Ta4N5 (space group I4/m) / DFT (PBE) / density of electronic states g(E) within roughly 0.2 eV on either side of the Fermi level 0.167 states/eV per atom
Pb3Si7 (space group R3m) / DFT (r2SCAN) / ΔEf 0.3 eV atom⁻¹
KSbO3 (space group R-3) / hybrid DFT (HSE06) / theoretical VBM–CBM gap 4.2 eV
ThCr2Si2-type BaFe₂As₂, +3% (001) biaxial strain / PET-OMAD-S (machine-learned potential) / V/N 19 Å3/atom; vs measured: unstrained BaFe2As2 (I4/mmm): volume = 20.43 Å³/atom (293 K, diffraction)
Fe₄P (space group #215) / PET-OMat-S (machine-learned potential) / frequency of the lowest Γ-point optical mode (negative values denote imaginary frequencies) -70.37 cm⁻¹
CdSSe₄ (space group #31), uniaxially strained by +1.6% along [100], zero transverse strain / HSE06@PBE / theoretical VBM–CBM gap 1.3 eV
SnGeSe2 (space group R-3m), +2.4% uniaxial strain along [11-20] / DFT (PBEsol) / ΔE vs. the undeformed cell 3.097 meV/atom / stress along the uniaxial loading direction (positive for tension) 1.669 GPa
YNi₂B₂C (space group #139) / PW91 / V/N 11 Å3/atom
MgSiP₂ (space group #156) / DFT (PBE) / V/N 22 Å3/atom; vs measured: MgSiP2 (I-42d): volume = 20.65 Å³/atom (diffraction)
diamond-cubic Si (space group #227), at 8 GPa / DFT (PBEsol) / V/N 19 Å3/atom; vs measured: Si (Fd-3m) at ambient pressure: volume = 20.02 Å³/atom (diffraction)
HfV₂WN₂ (space group #99) / PET-OMat-S (machine-learned potential) / second-order elastic constant C44 101.5 GPa / Poisson's ratio νH in the Hill approximation 0.293 / longitudinal acoustic velocity (polycrystalline average) 5.973 km/s / transverse acoustic velocity vT in polycrystalline form 3.231 km/s / Debye temperature (elastic) 470.4 K
Mg2Cd4S3Te3 (space group P3m1) / DFT (LDA) / mh* (harmonic average over directions) 0.258 m₀
SrCo2Re2O7 (space group R32) / PBE+U / net magnetization 0.0 μB per atom
InAl₂N₃ (space group #8), +2.4% (010) biaxial strain / DFT (PBE) / theoretical Eg^dir 1.374 eV
YAl₂GaN₄ (space group #139) / DFT (r2SCAN) / ΔEf -0.9 eV atom⁻¹
willemite-II Si₃N₄ (space group #220), uniaxial strain ∥ [111]: +1% / HSE06@PBE / theoretical Eg^dir 5.656 eV; vs measured: unstrained Si3N4 (c (cubic), Fd-3m): band gap = 4.8 eV
In₈Te₃Se₃S₂ (space group #6) / PBE+D3(BJ) / ⟨dNN⟩ (In site, 4-fold coordination) 2.728 Å
GaN (space group #194) / PBE0@PBE / theoretical Eg^dir 3.097 eV; vs measured: GaN (wurtzite, P63mc): band gap = 3.4 eV (optical)
ordered WS₀.₅Se₁.₅ (space group #156) / PBE+D3(BJ) / volumetric mass density 9.171 g/cm^3 / average nearest-neighbor distance 2.494 Å / unit-cell parameter a 3.247 Å / c-axis length 25.24 Å / ⟨dNN⟩ (W site, 6-fold coordination) 2.504 Å
Ti₂HfCN₂ (space group #156), -3% (112̄0) biaxial strain / DFT (PBE) / density of electronic states g(E) within roughly 0.2 eV on either side of the Fermi level 0.332 states/eV per atom / ΔE vs. the undeformed cell 35.14 meV/atom / average in-plane stress (tensile positive) -18.58 GPa
GaAl₂ (space group #139), at 2.5 GPa / DFT (PBE) (remark: without LO-TO splitting) / highest Γ-point phonon frequency 292 cm⁻¹
GdBi (space group Fm-3m), -1.6% biaxial strain in the (111) plane / DFT (PBEsol) / net magnetization 3.5 μB per atom
KRbAl2Ge2O8 (space group P3), +1% biaxial strain in the (0001) plane / DFT (r2SCAN) / V/N 16 Å3/atom
SnSO₄, nanosheet, -1% equibiaxial in-plane strain / HSE06@PBE / ionisation energy 8.8 eV